Computed values

compound, symmetry, case, measured, theory, remark, calculated E_gap [eV]
Ti4Ir2Co, R-3m, "(10-11) surface, 10.9 Å film", -, DFT-r2SCAN, doubtful, 0.0
Ag3Au2(001) surface, No. 12, slab thickness = 9.1 Å, -, DFT-HSE06, -, 0.0
rock salt tin selenide, No. 225, -, "SnSe (Pnma): band gap 0.86 eV (300 K, indirect)", revTPSS, -, 0.0
TlSeO2F, No. 11, -, -, WC, doubtful: the result may owe much to the strain of another method's geometry, 3.3
ordered Zr0.5Ti0.5SeTe, No. 10, "2D form, 1 ML", -, rVV10, -, 0.0
Rh3NiAl4, P4/mmm, -, -, DFT-HSE06, -, 0.0
GaIr2CaSi(100) surface, No. 129, slab thickness = 4.1 Å, -, DFT (LDA), -, 0.0
PbCoIrO6, No. 162, -, -, DFT-HSE06, -, 0.0
Pd8NbTi2(001) surface, No. 12, slab thickness = 6.0 Å, -, DFT-r2SCAN, -, 0.0
Zn5Ir6Ge(010) surface, No. 65, slab thickness = 12.7 Å, -, DFT-HSE06, -, 0.0
Pb2Cs2STe2(010) surface, No. 12, slab thickness = 10.5 Å, -, DFT-HSE06, -, 1.8
InPdPt, No. 12, -, -, DFT-r2SCAN, -, 0.0
In5NP3As(11-20) surface, No. 160, slab thickness = 4.1 Å, -, WC, -, 1.7
dinickel silicide (Ni2Si), No. 189, "(10-10) slab, slab thickness = 22.1 Å", "bulk Ni2Si (Pnma): band gap 0 eV (metallic, no gap)", HSE03, -, 0.0
tin ditelluride (SnTe2), No. 164, "(0001) slab, slab thickness = 22.8 Å", -, MS-PBEl, -, 0.0
Bi2La3Te, No. 164, -, -, DFT-HSE06, -, 0.0
Nb3Ti2N5, No. 139, -, -, DFT-r2SCAN, -, 0.0
NbRuRhAl, P4mm, "(110) surface, 6.3 Å film", -, DFT-r2SCAN, -, 0.0
PtSrO3(10-11) surface, No. 148, slab thickness = 9.2 Å, -, HISS, -, 1.9
Ga2Ba3, -, "(110) surface slab, about 12 Å thick, with strontium in place of the outermost barium", -, DFT-HSE06, -, 0.0
cadmium silicon phosphide chalcopyrite(110) surface, -, slab thickness = 6.0 Å, bulk CdSiP2 (I-42d): band gap 2.2 eV, DFT-HSE06, -, 1.2
NiAs-type niobium monosulfide(10-10) surface, -, slab thickness = 11.3 Å, -, HSE12s, -, 0.0
ordered Ba0.5Sr0.5PtPb3, No. 38, -, -, rMGGAC, -, 0.0
Sn3Nb2S10, No. 12, -, -, HISS, -, 0.6
SnCu2Cl6, No. 146, "2D form, 2-layer-thick film", -, HISS, -, 3.1
GaKSe2(001) surface, No. 15, slab thickness = 21.4 Å, -, r²SCAN+rVV10, -, 2.9
Au8V(110) surface, No. 139, slab thickness = 18.5 Å, -, DFT-PBEsol, not the ground state, 0.0
Ba4SbTe2Br(100) surface, No. 139, slab thickness = 3.4 Å, -, HISS, -, 1.5
AuZnRbTe2, No. 67, -, -, DFT-HSE06, -, 2.2
SbTeSe(100) surface, No. 12, slab thickness = 6.3 Å, -, HSE12s, -, 0.0
Tl2InWO3F3, R3, -, -, DFT-HSE06, -, 3.8
Cs4Pd2TeSe3, Pm, -, -, DFT-HSE06, -, 1.9